{"compound": "Ti15In6Bi2As", "space_group": "Fmmm", "method": "PBEsol", "density of states within about 0.4 eV of the Fermi level [states/eV per atom]": 0.916}
{"compound": "W3Cr3C2N4", "space_group": "P3m1", "system": "lattice parameters set to Nb3Cr3C2N4 values", "method": "PBEsol", "density of states within about 0.4 eV of the Fermi level [states/eV per atom]": 0.666, "spin polarisation near the Fermi level [%]": 21.41, "largest spin moment on one atom [μB]": 2.441}
{"compound": "Ba3FeNb2O9", "space_group": "P-3m1", "method": "r²SCAN", "remark": "doubtful", "density of states within about 0.4 eV of the Fermi level [states/eV per atom]": 0.131}
{"compound": "R-phase NiTi", "space_group": "P-3", "system": "under +3.38% shear between [0001] and [1-100]", "method": "r²SCAN", "density of states within about 0.4 eV of the Fermi level [states/eV per atom]": 1.079, "energy relative to the unstrained cell [meV/atom]": 2.166, "shear stress [GPa]": 1.564}
{"compound": "NbMoSi2C4", "space_group": "P3m1", "method": "PBEsol", "density of states within about 0.4 eV of the Fermi level [states/eV per atom]": 0.423}
{"compound": "Au2GaTe3", "space_group": "Cc", "method": "PBEsol+D3(BJ)", "density of states within about 0.4 eV of the Fermi level [states/eV per atom]": 0.374}
{"compound": "CoNiSi", "space_group": "Pnma", "system": "at 10 GPa", "method": "vdW-DF-C09", "density of states within about 0.4 eV of the Fermi level [states/eV per atom]": 0.749}
{"compound": "ZrSn3TeS7", "space_group": "Pm", "method": "MS-PBEl", "density of states within about 0.4 eV of the Fermi level [states/eV per atom]": 0.112}
{"compound": "zeta phase FeZn13", "system": "(001) plane strained biaxially by +2.4%", "method": "HSE06", "density of states within about 0.4 eV of the Fermi level [states/eV per atom]": 0.214}
{"compound": "L12 YPd3", "system": "lattice parameters set to NpPd3 values", "method": "r²SCAN", "density of states within about 0.4 eV of the Fermi level [states/eV per atom]": 0.489}
{"compound": "C10H8Br2F2Sb2Pd", "space_group": "P-1", "method": "LDA", "density of states within about 0.4 eV of the Fermi level [states/eV per atom]": 0.161}
{"compound": "NbNi3", "space_group": "R-3m", "method": "WC", "density of states within about 0.4 eV of the Fermi level [states/eV per atom]": 0.824}
{"compound": "ordered SnS1.2Te0.8", "space_group": "P3m1", "system": "(0001) plane strained biaxially by +1.6%", "method": "HSE06+D3(BJ)", "density of states within about 0.4 eV of the Fermi level [states/eV per atom]": 0.120}
{"compound": "Mn5B2", "space_group": "C2/c", "system": "ε_[010] = +1%, uniaxial", "method": "r²SCAN", "density of states within about 0.4 eV of the Fermi level [states/eV per atom]": 0.560, "spin polarisation near the Fermi level [%]": -27.53, "largest spin moment on one atom [μB]": 3.300, "energy relative to the unstrained cell [meV/atom]": 1.968, "uniaxial stress, positive in tension [GPa]": 3.130}
{"compound": "Fe3B", "space_group": "I-42m", "system": "+3% biaxial strain in the (001) plane, other dimensions held", "method": "HISS", "density of states within about 0.4 eV of the Fermi level [states/eV per atom]": 0.236, "spin polarisation near the Fermi level [%]": -25.31, "largest spin moment on one atom [μB]": 3.075}
{"compound": "L12 Ni3In", "system": "FM ordering", "method": "WC", "density of states within about 0.4 eV of the Fermi level [states/eV per atom]": 1.182, "spin polarisation near the Fermi level [%]": -24.54, "largest spin moment on one atom [μB]": 0.228}
{"compound": "Sn4SbAs2", "space_group": "P1", "method": "LDA", "density of states within about 0.4 eV of the Fermi level [states/eV per atom]": 0.376}
{"compound": "Sc8BiSbTe6", "space_group": "Fmm2", "system": "ε_[010] = -1%, uniaxial", "method": "PBEsol", "density of states within about 0.4 eV of the Fermi level [states/eV per atom]": 0.640, "energy relative to the unstrained cell [meV/atom]": 0.338, "uniaxial stress, positive in tension [GPa]": -0.595}
{"compound": "Zr2WTi2C5", "space_group": "R-3m", "system": "at 16 GPa", "method": "r2SCAN+D3(BJ)-ATM+SOC", "density of states within about 0.4 eV of the Fermi level [states/eV per atom]": 0.222}
{"compound": "MnPt3", "space_group": "P4/mmm", "measured": "MnPt3 (Pm-3m): ordered moment = 3.6 μB (for Mn)", "method": "optB88-vdW+SOC", "density of states within about 0.4 eV of the Fermi level [states/eV per atom]": 0.872, "largest spin moment on one atom [μB]": 3.198, "largest orbital moment on one atom, in size [μB]": 0.061}
{"compound": "ScSb2", "space_group": "P4/nmm", "system": "lattice parameters set to USb2 values", "method": "r²SCAN", "density of states within about 0.4 eV of the Fermi level [states/eV per atom]": 0.730}
{"compound": "TiFeN", "space_group": "P4/nmm", "system": "all spins aligned parallel", "method": "PBEsol", "density of states within about 0.4 eV of the Fermi level [states/eV per atom]": 0.657, "spin polarisation near the Fermi level [%]": 4.60, "largest spin moment on one atom [μB]": 2.028}
{"compound": "La2IrO5", "space_group": "I4/m", "system": "at 5 GPa", "method": "r²SCAN", "density of states within about 0.4 eV of the Fermi level [states/eV per atom]": 0.575}
{"compound": "V3Si5C8", "space_group": "P3m1", "system": "on the lattice of Ta3Si5C8", "method": "r²SCAN", "density of states within about 0.4 eV of the Fermi level [states/eV per atom]": 0.301, "spin polarisation near the Fermi level [%]": 69.98, "largest spin moment on one atom [μB]": 1.050}
{"compound": "WMo2CrC4", "space_group": "Pmm2", "system": "Pmm2 site ordering, fraction of unlike pairs = 44%", "method": "LDA", "density of states within about 0.4 eV of the Fermi level [states/eV per atom]": 0.261}
{"compound": "TaNb2SiC4", "space_group": "P3m1", "system": "P3m1 site ordering, fraction of unlike pairs = 40%", "method": "HSE06", "density of states within about 0.4 eV of the Fermi level [states/eV per atom]": 0.338}
{"compound": "CeAs5", "space_group": "P21/m", "system": "at 3 GPa", "method": "PBEsol+SOC", "density of states within about 0.4 eV of the Fermi level [states/eV per atom]": 1.394, "largest spin moment on one atom [μB]": 0.218, "largest orbital moment on one atom, in size [μB]": 0.197}
{"compound": "UAu2", "space_group": "Cmmm", "measured": "UAu2 (P6/mmm): ordered moment = 1 μB (for U, 2 K, magnetometry and neutron diffraction)", "method": "BEEF-vdW", "density of states within about 0.4 eV of the Fermi level [states/eV per atom]": 1.595, "largest spin moment on one atom [μB]": 2.784}
{"compound": "Nb2Re2Se5Te3", "space_group": "P3m1", "system": "on the lattice of Pt2Re2Se5Te3", "method": "GAM", "density of states within about 0.4 eV of the Fermi level [states/eV per atom]": 0.700, "spin polarisation near the Fermi level [%]": 4.09}
{"compound": "AgCu2GaTe4", "space_group": "Amm2", "method": "MS-PBEl", "density of states within about 0.4 eV of the Fermi level [states/eV per atom]": 0.475}
{"compound": "TiCo2CuAlGa", "space_group": "Pmm2", "system": "Pmm2 site ordering, fraction of unlike pairs = 0%", "method": "LDA", "density of states within about 0.4 eV of the Fermi level [states/eV per atom]": 0.590}
{"compound": "TaW3Se8", "space_group": "P-6m2", "method": "HSE06", "density of states within about 0.4 eV of the Fermi level [states/eV per atom]": 0.150}